According to DFT (LDA), open-framework Si (Si24) (-2.25% biaxial strain in the (001) plane) has a lowest ω_opt(Γ) (< 0 if imaginary) of 14.87 1/cm.

According to DFT-PBE, hafnium vanadium oxide (HfVO4) (Cmmm, No. 65) (+1.5% uniaxial strain along [001]) has a DOS within ~0.2 eV of EF of 0.433 states/eV per atom, a spin polarization ratio near the Fermi energy of 100 %, a largest single-site spin moment (m_max) of 1.024 μ_B, an energy difference ΔE with respect to the unstrained lattice of 2.087 meV atom⁻¹ and a σ_uniaxial (tensile > 0) of 4.068 GPa.

At the DFT-PBEsol level, hafnium zirconium titanium nitride (HfZr2TiN4) (C2/m, No. 12) (+1% uniaxial strain along [001]) shows an atomic volume of 11.2 Å³ per atom.

At the DFT-r2SCAN level, manganese oxide (Mn2O3) (R-3c, No. 167) (spins ferromagnetic) shows a magnetization M of 1.58 μB per atom.

According to MACE-MPA-0 (machine-learned potential), rhodplumsite (Rh3Pb2S2) (-2% biaxial strain in the (0001) plane) has an atomic volume of 18.9 Å³ per atom.

According to DFT-PBEsol, sodium lithium sulfide (NaLiS2) (P63/mmc, No. 194) (remark: doubtful) has a static dielectric constant of 8.5.

At the r²SCAN+rVV10 level, niobium iron phosphide (NbFeP) (F-43m, No. 216) shows a harmonic average of the effective mass of holes over crystal directions of 0.864 mₑ.

According to DFT-PBEsol, a sheet of GaSe has an electron band mass of 0.15 mₑ.

According to DFT-PBE, CaZrO2Se (P4/mmm, No. 123) has a calculated energy band gap of 1.90 eV.

According to DFT-r2SCAN, lead hafnium titanium oxide (Pb2HfTiO6) (Amm2, No. 38) has a harmonic average of the effective mass of holes over crystal directions of 0.584 mₑ.

At the PBE+D3(BJ) level, titanium rhenium sulfide (Ti3ReS8) (P-6m2, No. 187) shows an atomic volume of 17.9 Å³ per atom.

According to rev-vdW-DF2, Ga2TeSe (R3m) (-1.2% biaxial strain in the (0001) plane) has a lowest ω_opt(Γ) (< 0 if imaginary) of 49.78 1/cm.

According to DFT-PBE, scandium aluminum nitride (ScAlN2) (P3m1, No. 156) (remark: without LO-TO splitting) has a highest optical phonon frequency at Γ of 654 1/cm.

According to DFT-PBEsol, ruthenium nickel silicide (RuNiSi2) (P4/mmm, No. 123) (at 1.5 GPa) has a change in cell volume of -0.579 %.

At the SevenNet-0 (machine-learned potential) level, AlIn3O6 (R-3) (R3 order with 12% unlike pairs) shows a polycrystalline shear wave velocity of 3.034 km/s and a Debye temperature (elastic) of 441.6 K.

Experimentally, InGa3N4 (alloy, P63mc) has a band gap of 2.55 eV (film, 105 nm, 295 K, optical transmission). At the DFT (LDA) level, indium gallium nitride (InGa3N4) (Cm, No. 8) (-0.5% biaxial strain in the (100) plane) shows a calculated minimum direct energy gap of 0.833 eV.